{"formula": "Ag3PS4", "sg": "P-43m", "case": "+1.5% biaxial strain parallel to (111)", "xc": "HSE", "calculated smallest direct gap [eV]": 1.976, "energy relative to the unstrained cell [meV/atom]": 2.007, "mean in-plane stress, positive in tension [GPa]": 0.949, "expt.": "unstrained Ag3PS4 (Pmn21): band gap = 2.43 eV (powder, diffuse reflectance)"}
{"formula": "CaPdBi2O6", "sg": "R3", "xc": "WC", "calculated smallest direct gap [eV]": 1.225}
{"formula": "Ga2AlP2As", "sg": "Cm", "xc": "GGA-PBEsol", "calculated smallest direct gap [eV]": 1.342}
{"formula": "Mg2Zn2S3Te", "sg": "P3m1", "xc": "evGW0@r2SCAN", "calculated smallest direct gap [eV]": 1.856}
{"formula": "cubic Na3Sb", "sg": "Fm-3m", "case": "uniaxial strain ∥ [001]: -1%", "xc": "revM06", "calculated smallest direct gap [eV]": 2.679, "energy relative to the unstrained cell [meV/atom]": 0.159, "uniaxial stress, positive in tension [GPa]": -0.129, "expt.": "Na3Sb (hexagonal, Na3As type, P63/mmc): band gap = 1.1 eV (n-type)"}
{"formula": "ordered Sr0.5Ca0.5Se2", "sg": "P2/c", "xc": "GGA-PBEsol", "calculated smallest direct gap [eV]": 1.281}
{"formula": "MgZnSSe", "sg": "P6_3mc", "case": "pressurized to 1 GPa", "xc": "DD-r2SCANH", "calculated smallest direct gap [eV]": 3.752}
{"formula": "Cs2K2Mg4SbP3", "sg": "I4mm", "case": "using the Cs2K2Mg4SbAs3 cell parameters", "xc": "evGW0@PBEsol", "calculated smallest direct gap [eV]": 1.879}
{"formula": "tetragonal Sr2ZnMoO6", "xc": "HSE12", "calculated smallest direct gap [eV]": 4.332}
{"formula": "monoclinic HfO2", "case": "uniaxial strain ∥ [001]: +1%", "xc": "GW (G₀W₀@HSE06)", "calculated smallest direct gap [eV]": 6.274, "expt.": "unstrained HfO2 (monoclinic, P21/c): smallest direct gap = 5.61 eV (powder, 300 K, diffuse reflectance)"}
{"formula": "Fr2NaGaCl5F", "sg": "I4mm", "xc": "DD-r2SCANH", "calculated smallest direct gap [eV]": 6.406}
{"formula": "BaZrO3", "sg": "I4/mcm", "case": "under +3% shear between [110] and [001]", "xc": "LDA", "calculated smallest direct gap [eV]": 3.023, "expt.": "unstrained BaZrO3 (cubic perovskite, Pm-3m): smallest direct gap = 5.3 eV (Gamma-Gamma)"}
{"formula": "In2GaAlP4", "sg": "Pm", "xc": "DD-PBE0", "calculated smallest direct gap [eV]": 1.638}
{"formula": "CuHg2AlS4", "sg": "I-4", "xc": "GGA-PBEsol", "calculated smallest direct gap [eV]": 0.223}
{"formula": "InGa2Al3P6", "sg": "Pmm2", "xc": "HSE", "calculated smallest direct gap [eV]": 2.049}
{"formula": "Mg2CdO3", "sg": "P-3m1", "case": "+1.6% biaxial strain in the (10-10) plane, other dimensions held", "xc": "HSE", "calculated smallest direct gap [eV]": 3.394}
{"formula": "CdZn3TeSe3", "sg": "Pm", "xc": "BEEF-vdW", "calculated smallest direct gap [eV]": 0.652}
{"formula": "Sr2AlO3H", "sg": "I4mm", "case": "-1.5% biaxial strain parallel to (110)", "xc": "HSE", "calculated smallest direct gap [eV]": 6.002}
{"formula": "MgZn4SeTe4", "sg": "R3m", "xc": "OFR2", "calculated smallest direct gap [eV]": 1.034}
{"formula": "double perovskite Cs2NaScBr6", "sg": "Fm-3m", "xc": "DD-r2SCANH", "calculated smallest direct gap [eV]": 6.209}
{"formula": "Ca3SnSe4", "sg": "P4/mmm", "case": "-0.8% biaxial strain parallel to (001)", "xc": "HSE", "calculated smallest direct gap [eV]": 0.656, "energy relative to the unstrained cell [meV/atom]": 1.426, "mean in-plane stress, positive in tension [GPa]": -1.098}
{"formula": "CsNa2InCl6", "sg": "R3", "xc": "HSE", "calculated smallest direct gap [eV]": 5.091}
{"formula": "Sc2InYN4", "sg": "P2/m", "xc": "HSE", "calculated smallest direct gap [eV]": 1.868}
{"formula": "MgSiN2", "sg": "R-3m", "case": "using the MgCN2 cell parameters", "xc": "HSE", "calculated smallest direct gap [eV]": 1.389, "expt.": "MgSiN2 (Pna21): smallest direct gap = 6.35 eV (film, optical transmittance)"}
{"formula": "orthorhombic tridymite (SiO2)", "sg": "C222_1", "xc": "r2SCAN+rVV10", "calculated smallest direct gap [eV]": 6.273, "expt.": "SiO2 (P42/mnm): optical gap = 8.75 eV (single crystal, 290 K, optical absorption threshold)"}
{"formula": "Ti3Pt3Sn2Si", "sg": "P3m1", "xc": "HSE", "calculated smallest direct gap [eV]": 1.818}
{"formula": "Ga3As2Sb", "sg": "Pmn2_1", "xc": "HSE", "calculated smallest direct gap [eV]": 0.626}
{"formula": "Ga2O3", "sg": "R-3", "xc": "HSE", "calculated smallest direct gap [eV]": 4.858, "expt.": "Ga2O3 (β, C2/m): smallest direct gap = 4.9 eV (ARPES)"}
{"formula": "Au3VTe4", "sg": "P-43m", "xc": "HSE", "calculated smallest direct gap [eV]": 1.236}
{"formula": "wurtzite GaAs", "case": "-1% biaxial strain parallel to (11-20)", "xc": "SCAN0", "calculated smallest direct gap [eV]": 2.159, "expt.": "unstrained GaAs (zincblende, F-43m): band gap = 1.4 eV"}
{"formula": "In2Ga2AlP5", "sg": "Imm2", "xc": "GW (G₀W₀@HSE06)", "calculated smallest direct gap [eV]": 2.445}
{"formula": "InGa3Sb2As2", "sg": "R3m", "xc": "HISS", "remark": "doubtful", "calculated smallest direct gap [eV]": 0.383}